Crystal & Space group & Case & Method & Theoretical band gap [eV] & experiment \\
\hline
galena (lead sulfide) & - & - & HSE06@PBE & 0.7 & band gap = 0.4 eV (galena) \\
KBiS2 & R-3m & - & LDA & 1.3 & band gap = 1.55 eV (powder, diffuse reflectance) \\
rock salt yttrium monosulfide & - & biaxial ε$_∥$ = +1.6%, (001) plane & PBE & 0.0 & unstrained YS (Fm-3m): band gap = 0 eV (a metal, no gap) \\
indium sulfide (In$_2$S$_3$) & Cc & - & HSE06@PBE & 2.5 & In2S3 (β, I41/amd): band gap = 2.0 eV \\
kotulskite (palladium monotelluride) & - & - & HSE06 & 0.0 & band gap = 0 eV (NiAs type, a metal, no gap) \\
AlBAs$_2$ & P-4m2 & - & HSE06@PBE & 1.3 & - \\
LuTlSe$_2$ & R-3m & using the ScTlSe$_2$ cell parameters & HSE06 & 1.4 & - \\
SrBi2O6 & P-31m & - & HSE06@PBE & 2.7 & band gap = 1.93 eV (PbSb2O6 type) \\